Calculated properties

- CsVCl6 (space group F-43m), (110) surface, 10.6 Å film: HSE06 mean distance to the closest neighbouring atom 2.407 Å, extent of the slab's atomic coordinates along the surface normal 10.67 Å, shortest nearest-neighbor distance 2.201 Å
- 2H-tantalum disulphide: rVV10 unit-cell parameter a 3.362 Å, c-axis lattice parameter 12.15 Å; vs experiment: a = 3.315, c = 12.06 Å (powder XRD)
- Mg4Ag3 (space group I4/mmm, tetragonal): HISS calculated E_gap 0.0 eV
- AgZnGaS3 (space group Cm, monoclinic): SevenNet-0 (machine-learned potential) volume 22 Å³ per atom